PET-OMat-S (machine-learned potential) run on GeSi in P63/mmc (remark: doubtful: it relaxed to a cell whose proportions differ from the given one's by over 8%) finished: bulk modulus = 59 GPa
r2SCAN meta-GGA run on Na2H3CO4F in P21/m, -2% biaxial strain in the (010) plane finished: mean electron mass = 0.59 m_e
GGA-PBEsol run on AlN in P63/mmc, relaxed from P63/mmc finished: volume = 8.7 Å³/atom; vs experiment: AlN (P63mc): volume = 10.43 Å³/atom (diffraction)
SCAN run on C2HfTaV in R3m finished: density of states within about 0.2 eV of the Fermi level = 0.367 states/eV per atom
WC run on C15 Al2Sc, (001) biaxial strain, ε = +3% finished: density of states within about 0.2 eV of the Fermi level = 0.629 states/eV per atom, energy relative to the unstrained cell = 20.73 meV/atom, mean in-plane stress, positive in tension = 5.778 GPa
RPBE run on omeiite (As2Os) finished: elastic Debye temperature = 410.9 K
PET-MAD-S 1.6+D3(BJ) (machine-learned potential) run on Ba2O6SnTi in P4/mmm, -2.25% biaxial strain in (110), no Poisson relaxation finished: energy relative to the unstrained cell = 18.47 meV/atom, mean in-plane stress, positive in tension = -10.42 GPa
MACE-MPA-0 (machine-learned potential) run on NaCl-type SeY, (001) biaxial strain, ε = +1.2% finished: volume = 24.6 Å³/atom; vs experiment: unstrained SeY (Fm-3m): volume = 23.76 Å³/atom (diffraction)
PBE+D3(BJ) run on GeS2 in P42/nmc finished: bulk modulus = 32 GPa; vs experiment: GeS2 (amorphous): bulk modulus = 13.5 GPa
GGA-PBE run on CdSe4Zn3 in Pmm2, (100) biaxial strain, ε = +1.2% finished: mean electron mass = 0.08 m_e
GFN1-xTB (tight binding) run on rutile-type O2Ru, (001) biaxial strain, ε = +1.2% finished: energy relative to the unstrained cell = 3.484 meV/atom, mean in-plane stress, positive in tension = 3.243 GPa
optB88-vdW run on Mo4S7Se in P3m1, -1% biaxial strain in the (0001) plane finished: calculated smallest direct gap = 1.386 eV
GGA-PBEsol run on BiSn in I-4m2, (100) biaxial strain, ε = +2.4% (remark: doubtful) finished: energy relative to the unstrained cell = 3.187 meV/atom
GGA-PBE run on Sn3GeSi2N8 in Pm, +1.5% biaxial strain in the (100) plane, other dimensions held finished: energy relative to the unstrained cell = 5.704 meV/atom, mean in-plane stress, positive in tension = 4.561 GPa
PET-OMat-S (machine-learned potential) run on alpha-AlLiO2, (0001) biaxial strain, ε = -0.5% finished: volume = 8.2 Å³/atom; vs experiment: unstrained AlLiO2 (P41212): volume = 10.52 Å³/atom (diffraction)
GGA-PBE run on Ge2O6Sn in C2, +2.4% biaxial strain in (001), no Poisson relaxation finished: calculated band gap = 2.47 eV